Computed values

compound & symmetry & system & theory & remark & result & experimental value \\
\hline
Sb$_{2}$Se$_{2}$Te & R3m & - & rev-vdW-DF2 & doubtful: it includes the strain energy of another functional's geometry & ΔH$_{f}$ -0.23 eV atom⁻¹ & - \\
Zn2SSe & P3m1 & +4.5% biaxial strain in the (0001) plane & DFT (LDA) & - & strain energy 36.59 meV/atom; direction-averaged in-plane stress σ$_{ip}$ (positive for tension) 6.026 GPa & - \\
InAuSb$_{2}$ & P-4m2 & - & rSCAN & - & density of states within about 0.2 eV of the Fermi energy 0.474 states/eV per atom; average Fermi velocity 7.161 10⁵ m/s & - \\
Ti$_{4}$TaNb$_{2}$Al$_{9}$ & Pmmm & +3% biaxial strain in (010), no Poisson relaxation & DFT (PBEsol) & - & density of states within about 0.4 eV of the Fermi energy 0.633 states/eV per atom & - \\
VC & P-6m2 & (0001) in-plane biaxial strain of -2% & WC & - & magnetization M 0.28 μ_B/atom & - \\
Hf$_{3}$W$_{3}$Al$_{2}$C$_{4}$ & P3m1 & - & DFT (PBEsol) & - & ΔH$_{f}$ -0.38 eV atom⁻¹ & - \\
anhydrite (CaSO$_{4}$) & Cmcm & -2.4% biaxial strain in (001), no Poisson relaxation & DFT (PBEsol) & - & low-frequency dielectric constant 6.5 & unstrained CaSO4 (anhydrite, Cmcm): static permittivity 6.3 (logging-tool table value, heading misprinted as farads/m) \\
Ta$_{3}$WC$_{4}$ & C2/c & uniaxial [100] strain of -0.8% & DFT (PBEsol) & - & calculated band-gap energy 0.00 eV & - \\
AlBN$_{2}$ & P3m1 & (0001) in-plane biaxial strain of +2% & HSE06@PBE & - & calculated band-gap energy 5.79 eV & - \\
In5P4As & R3m & +4.5% shear strain between [0001] and [1-100] & hybrid DFT (HSE06) & - & calculated E$_{g}$ (direct) 0.989 eV & - \\
Mn$_{2}$Co$_{5}$Pt$_{3}$ & P3m1 & - & PET-OMat-S (machine-learned potential) & - & ΔH$_{f}$ 0.09 eV atom⁻¹ & - \\
Cs2SiF6 & Fm-3m & - & DFT (r2SCAN) & - & cell volume per atom 19.5 A^3/atom & volume 19.52 Å³/atom (diffraction) \\
MgZnF4 & I41/amd & at 7.5 GPa & PBE+D3 & - & effective mass of electrons 0.45 m_0 & - \\
ordered Hf$_{0.5}$Zr$_{0.25}$Ti$_{0.25}$O$_{2}$ & C222 & (001) in-plane biaxial strain of +2.4% & DFT (PBEsol) & doubtful & harmonic average of the effective mass of holes over crystal directions 2.208 m_0 & - \\
GeSSe & - & atomically thin sheet, +4% equibiaxial in-plane strain & hybrid DFT (HSE06) & doubtful: it includes the strain energy of another functional's geometry & strain energy 52.18 meV/atom & - \\
LuTaO4 & I-4m2 & - & MACE-MPA-0 (machine-learned potential) & - & G$_{H}$ 48.63 GPa; Hill-averaged Young's modulus 133.2 GPa; elastic stiffness constant C$_{11}$ 327.0 GPa; elastic stiffness constant C$_{12}$ 96.85 GPa; elastic stiffness constant C$_{13}$ 124.4 GPa; elastic stiffness constant C$_{33}$ 207.2 GPa & - \\
AlB$_{2}$As$_{3}$ & P-3m1 & at 1.5 GPa & PBE+D3(BJ) & - & volumetric strain -2.305 % & - \\
Mo$_{2}$Ru$_{2}$CN$_{3}$ & P3m1 & - & MACE-MPA-0 (machine-learned potential) & - & ΔH$_{f}$ 0.12 eV atom⁻¹ & - \\
T2-MgAl$_{2}$C$_{2}$ & - & (0001) in-plane biaxial strain of -1.2% & GLLB-SC & - & harmonic average of the effective mass of holes over crystal directions 0.641 m_0 & - \\
Sn2PbSeTe2 & P3m1 & - & PBEsol0 & - & calculated band-gap energy 0.75 eV & - \\
ordered Cd$_{0.8}$Hg$_{0.2}$S & I-4m2 & - & PBEsol0 & - & calculated E$_{g}$ (direct) 2.044 eV & - \\
ordered In$_{0.5}$Ga$_{0.5}$P$_{0.5}$Sb$_{0.5}$ & R3m & - & PBE+SOC & - & density of states within about 0.2 eV of the Fermi energy 0.132 states/eV per atom & - \\
Ti5Al2C3 & R-3m & -1% uniaxial strain along [0001] & DFT (PBE) & - & a-axis length 3.080 Å; unit-cell edge length c 48.08 Å; crystallographic density D$_{x}$ 4.153 g/cc; mean nearest-neighbour distance 2.257 Å; shortest C–neighbor distance in the first coordination shell 2.074 Å; first-shell C bond distance (max.) 2.195 Å & unstrained Ti5Al2C3 (R-3m): a = 3.064, c = 48.23 Å (powder, X-ray diffraction) \\
shandite-type Ni$_{3}$Sn$_{2}$S$_{2}$ & - & (10-10) in-plane biaxial strain of -1% & DFT (PBEsol) & - & unit-cell edge length c 12.91 Å; crystallographic density D$_{x}$ 7.244 g/cc; mean nearest-neighbour distance 2.304 Å; shortest Sn–neighbor distance in the first coordination shell 2.655 Å; first-shell Sn bond distance (max.) 2.816 Å; ε$_{zz}$ (z normal to the (10-10) plane) 1.020 % & unstrained Ni3Sn2S2 (rhombohedral, R-3m): density 6.97 g/cm³ (calculated from X-ray cell); unstrained Ni3Sn2S2 (shandite, rhombohedral, R-3m): a = 5.468, c = 13.192 Å (293 K, hexagonal setting, powder XRD) \\